Simulation summary

formula; symmetry; system; theory; result; observed
In₂Ga₂AlSb₅; R3m; +0.75% (0001) biaxial strain; MACE-MPA-0+D3(BJ) (machine-learned potential); volume 31.4 A^3/atom; -
MoPtS₄; P6̄m2; -; rev-vdW-DF2; volume 18.8 A^3/atom; -
SiGe; I-4m2; -; DFT-PBE; "DOS within ~0.2 eV of EF 0.374 states/eV per atom; mean Fermi velocity ⟨vF⟩ 12.93 10⁵ m/s"; -
SrCd₂Sb₂; P3̄m1; -; DFT-PBEsol; volume 29.7 A^3/atom; volume = 30.04 Å³/atom (diffraction)